Formula  Symmetry  System  Functional  Volume [Å³/atom]  expt.
Zr2InN  #194  -  DFT (r2SCAN)  17.5  -
Gd0.625Sc0.375AlO3  #62  chemically disordered alloy  DFT (r2SCAN)  10.0  -
MgTe0.25Se0.75  #186  chemically disordered alloy  r²SCAN+rVV10  27.7  -
ZnSn0.75Si0.25As2  I-42d  random alloy  r²SCAN+rVV10  24.0  -
Pd0.25Rh0.75Si  #62  chemically disordered alloy  DFT (r2SCAN)  14.0  -
Sb2P4O13  #15  -  r²SCAN+rVV10  13.6  -
RbNa2TmF6  #146  -  DFT (r2SCAN)  16.1  -
Ba2MnTeO6  #225  -  r²SCAN+U  13.9  volume = 13.82 Å³/atom (2 K, diffraction)